First-principles data

PBE+D3(BJ) predicts that ZrCl3 in P63/mcm (-2.4% biaxial strain in the (10-10) plane) has a c-axis length of 5.854 Å, a theoretical density of 3.300 g/cm3, a mean NN distance of 2.530 Å, a minimum first-shell distance around Zr of 2.527 Å, a maximum first-shell Zr–neighbour separation r_max of 2.533 Å and an out-of-plane strain normal to (101̄0) of 1.260 %. Experimentally, unstrained ZrCl3 (phase not stated) has a density of 3 g/cm³ (291 K). Experimentally, unstrained ZrCl3 (β, P63/mcm) has a = 6.384, c = 6.134 Å.
PW91 predicts that rhombohedral Li₂MnV₃O₈ in R3m (at 4 GPa) has a net magnetic moment μ of 0.57 μB/atom.
DFT-PBE gives tetragonal Ba₄CdO₅ in I4/mmm (on the lattice of Ba4SrO5) a computed band-gap energy of 1.64 eV.
PBE+D3(BJ) gives trigonal WSSe in P3̄m1 (-1% biaxial strain in the (0001) plane) a computed lowest direct bandgap of 1.316 eV. In experiments on WSSe (alloy, P63/mmc), the optical gap is 1.77 eV (1 layer, micro-photoluminescence peak).
DFT (LDA) gives GaAlSb2 in Cm (+1.6% biaxial strain in the (001) plane) a maximum first-shell Sb–neighbour separation r_max of 2.682 Å and an out-of-plane strain normal to (001) of -1.290 %.
DFT (LDA) gives Cr3Ge in Pm-3n (-1% uniaxial strain along [110]) an electronic density of states near the Fermi level (within about 0.2 eV) of 0.736 states/eV per atom.
DFT-PBE gives hexagonal MgMn₆Ga₂Sn₄ in P6/mmm a net magnetic moment μ of 1.13 μB/atom.
DFT-PBE predicts that Sc3CoB4 in Immm has a highest spin magnetic moment among all atomic sites of 0.000 μ_B.
HSE06@PBE gives hexagonal CaI₂ in P6₃mc (on the lattice of CdI2) a computed band-gap energy of 4.30 eV. Experimentally, unstrained CaI2 (P-3m1) has a band gap of 6.0 eV.
DFT (LDA) gives rhombohedral MgZnO₂ in R3m (remark: doubtful) a m_h* (harmonic average over directions) of 0.744 m₀.
PET-OMat-S (machine-learned potential) predicts that tetragonal W₃MoO₁₂ in P4 (-3% biaxial strain in the (100) plane) has a strain energy per atom of 21.12 meV atom⁻¹ and a mean biaxial stress (tension positive) of -8.946 GPa.
DFT-PBE gives rhombohedral NbTaC₂ in R3̄m (on the lattice of HfTaC2) an electronic density of states near the Fermi level (within about 0.2 eV) of 0.354 states/eV per atom and a mean Fermi velocity ⟨v_F⟩ of 7.146 10⁵ m/s.